DFT results

zinc-blende ZnTe, (111) in-plane biaxial strain of +1%, no out-of-plane cell relaxation by DFT-PBEsol -> strain energy per atom 1.098 meV per atom
half-Heusler VFeSb by DFT-HSE06 -> computed band gap Eg 1.39 eV
rock-salt LaTe (space group Fm-3m) by SevenNet-l3i5 (machine-learned potential) -> enthalpy of formation -1.60 eV/atom [experiment: formation enthalpy = -279.2 kJ/mol (298 K, Knudsen effusion mass spectrometry)]
cubic trivanadium silicide, constrained to the V3Co lattice by PW91 -> density of states N(E) averaged over approximately EF ± 0.2 eV 1.507 states/eV per atom
zinc-blende CdS (space group F-43m), +2.25% biaxial strain in the (110) plane by DFT-PBEsol -> Hill shear modulus 18.36 GPa, modulus of elasticity (Hill average) 49.55 GPa, strain energy per atom 6.728 meV per atom, mean biaxial stress (tension positive) 2.026 GPa, ν_VRH 0.349 [experiment: unstrained CdS (P63mc): Young's modulus = 45 GPa, Poisson's ratio = 0.364 (isotropic average of measured elastic constants); unstrained CdS (hexagonal, P63mc): shear modulus = 15 GPa (293 K, polycrystal average from single-crystal data)]
hexagonal Li3P (space group P63/mmc), +2% biaxial strain in the (0001) plane by DFT-PBEsol -> ε⊥ (normal to the (0001) plane) -0.114 %
WIr2Ag (space group P4/mmm) by PET-MAD-S 1.6 (machine-learned potential) (remark: without LO-TO splitting) -> ω_max(Γ) 191 cm-1
wurtzite aluminum nitride by LAK -> mh* (harmonic average over directions) 0.708 m_e
Li2CuAs (space group P63/mmc) by rSCAN -> density of states N(E) averaged over approximately EF ± 0.2 eV 0.075 states/eV per atom
ordered Al0.25Ga0.75Sb (space group P-43m) by PET-OMAD-S (machine-learned potential) -> Hill shear modulus 27.01 GPa, modulus of elasticity (Hill average) 68.30 GPa, highest zone-center phonon frequency of the computed cell 308.8 cm-1, mixing enthalpy with respect to F-43m GaSb and F-43m AlSb 2.857 meV per atom, ν_VRH 0.265, Vickers hardness (empirical model) 4.078 GPa
Hf2TaWN2 (space group P4mm) by r2SCAN+SOC -> enthalpy of formation -0.52 eV/atom
w-boron nitride (space group P63mc), under 2.5 GPa pressure by DFT-PBEsol -> volume per atom 5.8 Å^3/atom [experiment: BN (F-43m) at ambient pressure: volume = 5.91 Å³/atom (diffraction)]
L10 PdAu by DFT-PBEsol -> vt (polycrystal) 1.802 km s⁻¹, elastic Debye temperature θD 241.7 K
Ti4V2CN (space group P-3m1) by DFT-r2SCAN -> volume per atom 13.0 Å^3/atom
ordered Sn0.5Si0.5O2 (space group Cmmm) by DFT-r2SCAN -> mh* (harmonic average over directions) 1.371 m_e
BaPbW2O8 (space group I-4) by PET-OMAD-S (machine-learned potential) -> volume per atom 15.7 Å^3/atom